First-principles data

Calculations on La4Ge2SSe (Cmmm) with PET-OMAD-S (machine-learned potential) yield a bulk modulus B of 64 GPa.
Calculations on UAsTe (P4/nmm) (+3% biaxial strain in the (001) plane) with MS0 yield an average volume per atom of 25.7 Å³ per atom. In experiments on unstrained UAsTe (P4/nmm), the volume is 25.36 Å³/atom (diffraction).
Calculations on Mo5Ag3 (C2/m) with EAM (force field) yield a G_VRH of 71.57 GPa, a Hill-averaged Young's modulus of 190.3 GPa, a ν_H of 0.329, a polycrystalline P-wave velocity of 5.312 km s⁻¹, an aggregate shear-wave velocity V_S of 2.679 km s⁻¹ and a Θ_D (elastic) of 349.7 K.
With r2SCAN+rVV10, we obtain for Ba2HgS3 (Pnma) an average volume per atom of 28.1 Å³ per atom.